Calculated properties

With HSE06, we obtain for aluminum monotelluride [Fm-3m] (-0.75% uniaxial strain along [001]) a cell volume per atom of 24.4 Å3/atom. With rSCAN, we obtain for LaAlSeS [Pm] (-1.6% biaxial strain in the (001) plane) a cell volume per atom of 23.4 Å3/atom. With PBEsol, we obtain for lithium silver zirconium selenide (LiAg3ZrSe4) [P-43m] a cell volume per atom of 25.2 Å3/atom. Calculations on strontium lead hafnium oxide (SrPbHf2O6) [Imm2] (+1% uniaxial strain along [001]) with PBEsol yield a cell volume per atom of 13.7 Å3/atom. Calculations on SrMgAl4 intermetallic [P6/mmm] (+2% uniaxial strain along [11-20]) with rVV10 (remark: doubtful: the k-mesh, or the interpolation on it, may be too coarse) yield a cell volume per atom of 22.7 Å3/atom. With optB88-vdW, we obtain for zirconium monotelluride [P4/nmm] a cell volume per atom of 26.5 Å3/atom. Experiment gives ZrTe (P-6m2) a volume of 23.63 Å³/atom (diffraction). With PBEsol, we obtain for CaZrBi2 intermetallic [R-3m] (-1.2% uniaxial strain along [1-100]) a cell volume per atom of 28.8 Å3/atom. With MACE-MPA-0+D3(BJ) (machine-learned potential), we obtain for scandium zirconium tantalum oxide (ScZrTaO6) [P42nm] (+2.4% biaxial strain in the (001) plane) a cell volume per atom of 12.8 Å3/atom.